{"formula": "calcium tin sulfide CaSnS3", "sg": "R-3c", "xc": "DFT-HSE06", "volume per atom [A^3/atom]": 22.9}
{"formula": "ε-Ag3Sn", "sg": "Pmmn", "case": "ε_[010] = -0.75%, uniaxial", "xc": "HISS", "volume per atom [A^3/atom]": 18.9, "measured": "unstrained Ag3Sn (Pmmn): volume = 18.49 Å³/atom (diffraction)"}